| compound | symmetry | system | theory | remark | result | measured |
|---|---|---|---|---|---|---|
| 1T-PtSe2 | P-3m1 | - | r2SCAN | - | spectral reflectance at 589 nm 55.58 %; index of refraction at 589 nm 3.966; 589 nm extinction coefficient 3.324; index of refraction at 193 nm 1.743; 193 nm extinction coefficient 1.631 | - |
| chalcopyrite ZnSiP2 | No. 122 | under biaxial strain of +0.8% in the (001) plane | HSE06 | - | lattice parameter a 5.446 Å; lattice parameter c 10.39 Å; theoretical density 3.351 g/cc; mean nearest-neighbour (NN) spacing 2.291 Å; shortest P–neighbor distance in the first coordination shell 2.258 Å; longest P–neighbour distance in the first coordination sphere 2.390 Å | unstrained ZnSiP2 (chalcopyrite, I-42d): a = 5.4, c = 10.441 Å (298 K), density = 3.393 g/cm³ (single crystal, 298 K, X-ray density) |
| Ge3 Se3 Sn1 Te1 | No. 6 | under biaxial strain of +2.4% in the (001) plane | r²SCAN+rVV10 | - | longest Sn–neighbour distance in the first coordination sphere 2.917 Å; lattice strain perpendicular to the (001) planes -1.448 % | - |
| VIn3O6 | R3 | spins ferromagnetic | r2SCAN | - | spin polarisation near the Fermi level 97.18 %; maximum local spin moment 1.811 μ_B | - |
| C10H4Cl2N2S | No. 2 | at 1.5 gigapascals | HSE06+D3 | doubtful | electron effective mass m* 2.12 m₀ | - |
| La4Ti3O12 | R-3 | -3% biaxial strain in the (11-20) plane, other dimensions held | HSE06 | - | calculated lowest direct band-gap energy E_dir 4.379 eV | La4Ti3O12 (R-3): optical gap = 3.9 eV (at an unstated temperature, from a diffuse-reflectance Tauc plot, on a powder) |
| CsHgTlCl6 | P312 | +3% uniaxial strain along [11-20], other dimensions held | mBJ | - | electron effective mass m* 2.31 m₀ | - |
| Hf2CrMn | Fm-3m | - | r2SCAN | - | elastic tensor component C12 82.00 GPa; elastic tensor component C44 60.91 GPa; maximum local spin moment 2.889 μ_B; Poisson's ratio (Hill) 0.285; speed of sound (longitudinal, polycrystalline) 4.378 km/s; polycrystalline transverse sound velocity 2.400 km/s | - |
| Ni | No. 225 | +1.5% axial strain in the [111] direction | r2SCAN | - | mean density of states in a window of roughly ±0.2 eV centred on E_F 1.315 states/eV per atom; average electron speed at the Fermi level 3.346 10⁵ m/s; spin polarisation near the Fermi level -78.05 %; maximum local spin moment 0.740 μ_B; E_strain 2.388 meV atom⁻¹; uniaxial normal stress (compression negative) 5.087 GPa | unstrained Ni (Fm-3m): ordered moment = 0.6 μB (for Ni, reduced to saturation at 0 K) |
| Nb1 S2 Se2 Sn1 | No. 164 | - | r²SCAN+D3(BJ) | - | lattice parameter a 3.582 Å; lattice parameter c 12.08 Å; theoretical density 5.364 g/cc; mean nearest-neighbour (NN) spacing 2.582 Å; shortest Se–neighbor distance in the first coordination shell 2.615 Å; longest Se–neighbour distance in the first coordination sphere 2.615 Å | - |
| Sc2Al | P63/mmc | -0.5% biaxial strain in the (10-10) plane | PBEsol | - | mean density of states in a window of roughly ±0.2 eV centred on E_F 1.296 states/eV per atom; E_strain 0.487 meV atom⁻¹; ⟨σ_∥⟩ (tension positive) -0.734 GPa | - |
| Ag1 Pd2 Sn1 | No. 123 | - | HSE06 | - | mean density of states in a window of roughly ±0.2 eV centred on E_F 0.406 states/eV per atom; average electron speed at the Fermi level 7.371 10⁵ m/s | - |
| Cs1 K3 S2 | No. 72 | - | WC | doubtful: it includes the strain energy of another functional's geometry | energy relative to the P-4m2 ordering -9.501 meV atom⁻¹ | - |
| S4 Sc3 | No. 220 | - | TM | - | mean density of states in a window of roughly ±0.4 eV centred on E_F 0.631 states/eV per atom | - |
| YSc2Ge4 | Immm | - | PBEsol | - | cell volume per atom 19.4 Å³ per atom | - |
| Co1 Ir1 Mn1 Pb1 | No. 216 | with the lattice vectors of MnIrCoGe | PBEsol | - | calculated E_gap 0.00 eV | - |
| Al4 As2 Ga1 Sb3 | No. 119 | under biaxial strain of -1.5% in the (001) plane, other dimensions fixed | DD-PBE0 | - | calculated lowest direct band-gap energy E_dir 1.460 eV | - |
| Au1 Ga4 Pd1 Ti2 | No. 38 | - | MACE-MPA-0 (machine-learned potential) | doubtful: it relaxed to a cell whose proportions differ from the given one's by over 8% | minimum optical phonon frequency ω_min at the Γ point (imaginary modes negative) 60.68 cm-1 | - |
| C6H4BrNO | No. 4 | - | HSE06+D3(BJ) | - | calculated E_gap 2.21 eV | - |
| Cd2 Cl1 Fe1 O3 | No. 129 | - | r²SCAN+D3(BJ) | - | mean density of states in a window of roughly ±0.4 eV centred on E_F 0.144 states/eV per atom; spin polarisation near the Fermi level -41.60 %; maximum local spin moment 3.941 μ_B | - |
| Cr1 Fe5 Zn2 | No. 139 | - | PBEsol | doubtful | mean density of states in a window of roughly ±0.2 eV centred on E_F 0.680 states/eV per atom; spin polarisation near the Fermi level -19.70 %; maximum local spin moment 1.647 μ_B; E_MAE (easy axis > 0) 0.082 meV atom⁻¹; K_u 1.186 MJ/m³; orbital moment of the most magnetic element -0.004 μ_B | - |
| Ce1 Cu2 Pb2 | No. 139 | - | HSE06 | - | spin polarisation near the Fermi level -1.27 %; maximum local spin moment 1.016 μ_B | - |
| Fr3KBr4 | Cmmm | +1.5% uniaxial strain along [010] | r2SCAN | - | E_strain 0.808 meV atom⁻¹; uniaxial normal stress (compression negative) 0.399 GPa | - |
| Cr2 In1 O8 Sc1 | No. 164 | - | MS-PBEl | - | cell volume per atom 17.3 Å³ per atom | - |
| Sc5Ag4Cd | P4/mmm | - | PBEsol | doubtful: the average over energy may be far from the value at the Fermi level itself, and can even change the other way | mean density of states in a window of roughly ±0.2 eV centred on E_F 0.898 states/eV per atom | - |
| Pd2 Se3 Te1 | No. 7 | under biaxial strain of +1.5% in the (010) plane | EV93 | - | mean density of states in a window of roughly ±0.4 eV centred on E_F 0.575 states/eV per atom | - |
| Cd2 Te5 Zn3 | No. 119 | - | Stillinger-Weber (force field) | - | minimum optical phonon frequency ω_min at the Γ point (imaginary modes negative) 37.93 cm-1 | - |
| C3 Lu1 N6 Sc1 | No. 8 | - | PET-OMat-S (machine-learned potential) | - | Hill-averaged shear modulus G_H 51.15 GPa; E_Hill 132.9 GPa; Poisson's ratio (Hill) 0.299; speed of sound (longitudinal, polycrystalline) 6.373 km/s; polycrystalline transverse sound velocity 3.413 km/s; Debye temperature (elastic) 500.1 K | - |
| Ag4 S1 Se3 Te4 Y4 | No. 6 | - | MACE-MPA-0 (machine-learned potential) | - | cell volume per atom 27.4 Å³ per atom | - |
| Zr3CN2 | P63/mmc | - | LAK | - | mean density of states in a window of roughly ±0.4 eV centred on E_F 0.250 states/eV per atom | - |
| PuZn2 | Fd-3m | - | HSE06 | - | calculated E_gap 0.00 eV | - |
| AuVF6 | R-3 | - | r2SCAN | doubtful | harmonic average of the effective mass of holes over crystal directions 1.482 m₀ | - |